Calculated properties

At the DFT (PBE) level, PbSbO3 in Pm-3m shows a formation energy per atom of -1.09 eV per atom.

According to DFT (PBE), CuMgO2 in R-3m has a D_calc of 5.125 g/cm3, a mean distance to the closest neighbouring atom of 2.121 angstrom, an a of 3.033 angstrom, a unit-cell parameter c of 14.62 angstrom and an average Cu-site bond length (6 nearest neighbors) of 2.159 angstrom.

According to WC, VAlTe4 in P-6m2 has a density of states within about 0.2 eV of the Fermi energy of 0.574 states/eV per atom, a spin polarization around the Fermi energy of -29.21 % and a highest spin moment of any atom of 0.852 Bohr magnetons.

At the SevenNet-0 (machine-learned potential) level, SnO2 in P4_2/mnm (at the lattice parameters of RuO2) shows a lowest zone-centre optic mode frequency (negative when imaginary) of -132.6 cm^-1.

Measurements on unstrained WB4 (P63/mmc) find a volume of 7.42 Å³/atom (diffraction). According to DFT (PBEsol), WB4 in Immm (+0.75% biaxial strain in the (001) plane) has a cell volume per atom of 8.6 Å^3/atom.

At the MACE-MPA-0 (machine-learned potential) level, Al3YO6 in R3 (-1.2% uniaxial deformation along [0001]) shows a cell volume per atom of 9.8 Å^3/atom.

Experimentally, TcKO4 (I41/a) has a volume of 16.99 Å³/atom (diffraction). At the DFT (PBE) level, scheelite-type TcKO4 shows a cell volume per atom of 18.3 Å^3/atom.

At the PBE0@PBE level, an isolated sheet of PbSn3S2Se2 (ε_biax = +1.5% in plane) (remark: doubtful) shows a valence band maximum below the vacuum level of 5.24 eV.

According to non-SCC DFTB (tight binding), orthorhombic tridymite (SiO2) in C2221 (-4.5% uniaxial strain along [010]) has an E_strained − E_unstrained of 4.827 meV/atom and a longitudinal stress in uniaxial tension (+) or compression (−) of -1.905 GPa.

At the hybrid DFT (HSE06) level, WTeO6 in P4mm shows a computed energy gap of 2.11 eV.

At the PET-OMat-S (machine-learned potential) level, Pt3TeSSe4 in Cm (remark: doubtful: it relaxed to a cell whose proportions differ from the given one's by over 8%) shows a cell volume per atom of 22.3 Å^3/atom.

In experiments on unstrained Nb5N6 (P63/mcm), the volume is 11.02 Å³/atom (diffraction). At the DFT (r2SCAN) level, Nb5N6 in P6_3/mcm (+3% (0001) biaxial strain) shows a cell volume per atom of 11.6 Å^3/atom.